Crystal  Symmetry  System  experimental value  Method  Result
ordered In₀.₂₅Ga₀.₇₅S  P3m1, trigonal  Pb_In, 1-in-4 replacement  -  PBE+D3(BJ)  unit-cell parameter a 3.672 Å; unit-cell edge length c 15.64 Å; doped-site bond distance d_avg, averaged over the 4 nearest neighbours 2.688 Å; ΔV/V (per-atom volumes) 1.233 %
TiMoN₂  P3̄m1, trigonal  C_N, 1-in-18 replacement  -  PBEsol  unit-cell parameter a 2.840 Å; unit-cell edge length c 5.529 Å; doped-site bond distance d_avg, averaged over the 6 nearest neighbours 2.145 Å; ΔV/V (per-atom volumes) 0.449 %
RuCuAl  F4̄3m, cubic  Cd_Al, 1-in-8 replacement  -  r2SCAN  unit-cell parameter a 5.659 Å; doped-site bond distance d_avg, averaged over the 4 nearest neighbours 2.503 Å; ΔV/V (per-atom volumes) 1.593 %
ordered Ge₀.₈₇₅Si₀.₁₂₅  P3m1, trigonal  B_Si, 1-in-4 replacement  -  PBEsol  unit-cell parameter a 3.946 Å; unit-cell edge length c 13.00 Å; doped-site bond distance d_avg, averaged over the 4 nearest neighbours 2.162 Å; ΔV/V (per-atom volumes) -2.754 %
ordered Hf₀.₅Ti₀.₅N  P4/mmm, tetragonal  -  -  PBEsol  unit-cell parameter a 3.097 Å; unit-cell edge length c 4.363 Å
Y₃Pd₄  R3̄, rhombohedral  Ag_Pd (site 2 of 3), 1-in-16 replacement  -  r2SCAN  unit-cell parameter a 13.25 Å; unit-cell edge length c 5.737 Å; doped-site bond distance d_avg, averaged over the 8 nearest neighbours 3.010 Å; ΔV/V (per-atom volumes) 0.634 %
t-tellurium  -  Br_Te, 1-in-27 replacement  -  PBE+D3(BJ)  unit-cell parameter a 4.258 Å; doped-site bond distance d_avg, averaged over the 2 nearest neighbours 3.020 Å; ΔV/V (per-atom volumes) -1.198 %
ordered W₀.₅Mo₀.₅O₂  -  nanosheet  -  PBEsol  unit-cell parameter a 2.802 Å; b-axis lattice constant 4.854 Å; average nearest-neighbour interatomic distance 2.019 Å; thickness between the outermost atoms 2.446 Å; mean O–neighbor distance (3 nearest neighbors) 2.028 Å
TiSnS₃Se  P3m1, trigonal  -  -  PBE+D3(BJ)  unit-cell parameter a 3.554 Å; unit-cell edge length c 11.64 Å
ullmannite-type PdSbTe  -  -  a = 6.533 Å  PBE  unit-cell parameter a 6.644 Å; density ρ 8.058 g/cm^3; average nearest-neighbour interatomic distance 2.744 Å; min. internuclear distance 2.728 Å
2H-SnS2  P-3m1  -  a = 3.645 Å (CdI2 type (C6)), density = 4.5 g/cm³ (berndtite, synthetic)  PBE+D3(BJ)  unit-cell parameter a 3.669 Å; unit-cell edge length c 5.787 Å; density ρ 4.501 g/cm^3; average nearest-neighbour interatomic distance 2.583 Å; average interlayer spacing 5.787 Å
HfWO₄  P2₁, monoclinic  -  -  PBEsol  unit-cell parameter a 5.036 Å; b-axis lattice constant 5.006 Å; unit-cell edge length c 5.267 Å
Sb₂SeTe₂  -  S_Se in a sheet, 1-in-7 replacement  -  PBE  unit-cell parameter a 4.227 Å; thickness between the outermost atoms 7.296 Å; doped-site bond distance d_avg, averaged over the 3 nearest neighbours 2.706 Å; ΔA_atom/A_atom -0.320 %
TiNbH₄  R3̄m, rhombohedral  -  -  PBEsol  unit-cell parameter a 3.147 Å; unit-cell edge length c 15.41 Å
ScAl₅N₆  C2/m, monoclinic  -  -  r2SCAN  unit-cell parameter a 5.055 Å; b-axis lattice constant 8.771 Å; unit-cell edge length c 5.051 Å; density ρ 4.148 g/cm^3; average nearest-neighbour interatomic distance 2.001 Å; conventional-cell β 109.4 °
Ga₂Al₂Sb₃As  R3m, rhombohedral  -  -  PBE  unit-cell parameter a 4.328 Å; unit-cell edge length c 42.23 Å; density ρ 4.608 g/cm^3; average nearest-neighbour interatomic distance 2.612 Å; min. internuclear distance 2.483 Å